DFT results

crystal & symmetry & case & experiment & method & remark & atomic volume [Å^3/atom] \\
\hline
SbS & P-3m1 & +1% biaxial strain in the (0001) plane & - & r²SCAN+D3(BJ) & - & 25.7 \\
VTiTaGe3 & Imm2 & at 15 GPa & - & r²SCAN & - & 15.5 \\
AgCu₇ & P6̄m2 & at 9 gigapascals & - & GGA-PBEsol & - & 12.5 \\
ZrS2 & Fd-3m & - & - & MS-PBEl & - & 24.4 \\
Zr2Co2Ag & P4/mbm & - & - & r²SCAN+rVV10 & - & 16.0 \\
ordered Ta₀.₂₅Nb₀.₇₅AsSe & C2 & at 2.5 gigapascals & - & r²SCAN & - & 18.6 \\
Zr₂TiWN₄ & C2/m & biaxially strained by -0.5% in the (100) plane & - & PET-OMat-S (machine-learned potential) & - & 10.9 \\
Hf₈NiCo₃ & P4/mmm & biaxially strained by +2.25% in the (001) plane & - & GGA-PBEsol & - & 17.4 \\
AgInGeSe4 & I-4 & - & - & WC & - & 25.9 \\
B4N3As & Amm2 & - & - & GFN1-xTB (tight binding) & - & 7.9 \\
Ce₂CuRuSi₂ & P4̄m2 & biaxially strained by -0.75% in the (001) plane & - & GGA-PBEsol & - & 18.3 \\
cubic palladium diselenide & - & - & PdSe2 (Pbca): volume 21.20 Å³/atom (diffraction) & SG4 & - & 19.2 \\
Na₃NiO₂ & P4₂/mnm & - & - & r²SCAN & - & 15.1 \\
TlAgCdS₂ & P2/c & - & - & r²SCAN & - & 26.2 \\
SbIn3Te6 & P21/m & - & - & SevenNet-l3i5+D3(BJ) (machine-learned potential) & - & 31.9 \\
Co₆PtGe₄ & P3m1 & biaxially strained by +1.5% in the (0001) plane & - & GGA-PBEsol & - & 12.9 \\
Ti₂ZnGa & P4/mmm & biaxially strained by +2.4% in the (001) plane & - & AM05 & - & 15.2 \\
Tl₂MnFCl₃ & Immm & - & - & GGA-PBEsol & not the ground state & 24.0 \\
Sc₂AsTe & R3̄m & - & - & LDA & - & 21.4 \\
MnP-type PdSi & Pnma & at 3 GPa & PdSi (Pnma) at ambient pressure: volume 14.65 Å³/atom (diffraction) & OFR2 & - & 14.4 \\
Rh₅Pt₄ & I4/mmm & - & - & r²SCAN & - & 14.5 \\
ordered SnTaTe₀.₂₅Se₀.₇₅ & I4mm & biaxially strained by -2% in the (001) plane & - & r²SCAN+D3(BJ) & - & 22.3 \\
PbSn₂Se₃ & Immm & biaxially strained by +1.5% in the (001) plane & - & GGA-PBEsol & - & 27.5 \\
Sr₃MoO₆ & C2/m & - & - & HSE06 & - & 14.8 \\
Cd₃CaO₄ & Cmmm & biaxially strained by +0.5% in the (001) plane & - & r²SCAN & - & 13.4 \\
CsCl-type NiTi & - & at 4 gigapascals & NiTi (P21/m) at ambient pressure: volume 13.69 Å³/atom (diffraction) & HSE06 & - & 13.0 \\
TiNb15 & Pm-3m & - & - & HISS & - & 17.8 \\
AgPd₅AlGa & I4mm & - & - & PET-OMat-S (machine-learned potential) & - & 15.3 \\
Y3AlTe6 & R-3 & at 4 GPa & - & HSE06 & - & 29.5 \\
Hf₂ZnO & Cmcm & - & - & r²SCAN & - & 14.9 \\
C₅H₄N₂O₃S₂ & P1̄ & at 0.5 gigapascals & C5H4N2O3S2 (P-1) at ambient pressure: volume 11.38 Å³/atom (293 K, diffraction) & r²SCAN+D3(BJ)-ATM & - & 10.6 \\
MoCoGe & Pnma & at 4 gigapascals & - & PET-MAD-S 1.6 (machine-learned potential) & - & 12.9 \\